- ZrSHCl (R3m), -1.2% axial strain in the [1-100] direction: HSE06+D3(BJ) lowest zone-center optical phonon frequency (negative if imaginary) 197.7 cm⁻¹
- MgCdZn2Te4 (I-42m): HSE06 theoretical energy band gap 2.2 eV
- Sr6Pb2SO (Fm-3m): r2SCAN (remark: doubtful: the cell and its end members may not have kept one structure) energy of mixing ΔE_mix (reference states: Sr3PbO and Sr3PbS, both in space group Pm-3m) -3.711 meV per atom
- RbSrMgIn (F-43m): PET-OMat-S (machine-learned potential) lowest zone-center optical phonon frequency (negative if imaginary) 41.25 cm⁻¹
- CuZn2Al (Pmm2): HSE12s theoretical energy band gap 0.0 eV
- Ru3AuAl4 (Pmmm): PET-MAD-S 1.6 (machine-learned potential) V/N 14 Å³ per atom
- La2SnSe (R-3m): PBEsol lowest zone-center optical phonon frequency (negative if imaginary) 95.83 cm⁻¹
- MgHgSi2P4 (I-4): DSH theoretical energy band gap 2.2 eV
- Cd4SbAsI2 (I-4): PBEsol (remark: doubtful) static dielectric constant 13
- Ti3RuPd4 (P4/mmm): r2SCAN V/N 15 Å³ per atom
- dimanganese nitride (Mn2N) (P63/mmc), biaxial ε∥ = +3.6%, (0001) plane: r2SCAN density of states within about 0.2 eV of the Fermi energy 0.778 states/eV per atom, ΔE vs. the undeformed cell 42.13 meV per atom, mean in-plane stress σ∥ (positive = tensile) 20.77 GPa
- Ba2Au (P-3m1), +4.5% shear strain between [11-20] and [0001]: PET-OMat-S (machine-learned potential) ΔE vs. the undeformed cell -1.052 meV per atom, shear stress τ 0.132 GPa
- Rb4PI (R-3m): optB86b-vdW density of states within about 0.2 eV of the Fermi energy 0.555 states/eV per atom
- Nb2Ru (P-3m1), at 4 GPa: PBEsol V/N 16 Å³ per atom
- ZnCdAl2As2O2 (P21): BLYP orientationally averaged effective hole mass (harmonic average) 0.626 m_e
- ScGaAl2N4 (P4mm), under 4 GPa pressure: PBEsol lowest zone-center optical phonon frequency (negative if imaginary) 154.9 cm⁻¹, average κL at room temperature 10.30 W m-1 K-1, phonon thermal conductivity κph in the plane normal to c at room temperature 11.50 W m-1 K-1, c-axis lattice thermal conductivity at room temperature 7.908 W m-1 K-1, lattice thermal conductivity (κxx + κyy + κzz)/3 at room temperature with one isotope per element 10.32 W m-1 K-1
- CaPtGeSi2 (I4mm): PET-OMat-S (machine-learned potential) lowest zone-center optical phonon frequency (negative if imaginary) 94.89 cm⁻¹
- 4H-silicon carbide, under 5 GPa pressure: HSE06 theoretical min. direct gap 4.459 eV [experimental value: SiC (3C, F-43m) at ambient pressure: smallest direct gap = 6.0 eV (298 K)]
- Zn4S3Se (P3m1): TPSS ΔHf -0.7 eV per atom
- K2Na2HgAs2 (R-3m): HSE06 lowest zone-center optical phonon frequency (negative if imaginary) 34.29 cm⁻¹
- RhNiAl2 (Pmma): PBEsol ΔHf -0.9 eV per atom
- LiRh2Ga (Fm-3m): PET-OMat-S (machine-learned potential) ΔHf -0.5 eV per atom
- In3GaAs3Sb (Pm): PET-MAD-S 1.6 (machine-learned potential) bulk modulus K 53 GPa
- Pb4GeSn3 (Cmm2), uniaxially strained by +3.6% along [001], zero transverse strain: r2SCAN (remark: without LO-TO splitting) highest phonon wavenumber at q = 0 (without LO–TO splitting) 179 cm⁻¹
- GeS2O8 (C2/m): PBEsol+D3(BJ) V/N 13 Å³ per atom
- MnRh (Pm-3m), biaxial ε∥ = +1.6%, (110) plane: PBEsol (remark: without LO-TO splitting) highest phonon wavenumber at q = 0 (without LO–TO splitting) 233 cm⁻¹
- Rb2LiRhF6 (Fm-3m): PET-OMat-S+D3(BJ) (machine-learned potential) V/N 14 Å³ per atom
- SrAlGaB2O7 (R3), biaxial ε∥ = -3%, (0001) plane: PBEsol ΔE vs. the undeformed cell 13.86 meV per atom, mean in-plane stress σ∥ (positive = tensile) -5.207 GPa
- CsK3S2 (P-4m2): MACE-MPA-0 (machine-learned potential) stiffness matrix element C44 4.95 GPa, polycrystalline Poisson's ratio ν (Hill average) 0.306, vL (polycrystal) 3.414 km s⁻¹, vt (polycrystal) 1.804 km s⁻¹, θD from elastic constants 178.5 K
- rubidium hexachlorostannate (Rb2SnCl6) (P-3m1): HSE06 V/N 31 Å³ per atom [experimental value: Rb2SnCl6 (Fm-3m): volume = 28.94 Å³/atom (diffraction)]
- LuTiAl6 (P-6m2): PBEsol+DMFT largest screened d-shell local moment in the paramagnetic phase 0.268 μB, largest instantaneous d-shell magnetic moment 1.683 μB, quasi-particle mass in units of the bare band mass 1.135
- YRu2GeSi (I4mm), biaxial ε∥ = +3%, (001) plane: optB86b-vdW V/N 18 Å³ per atom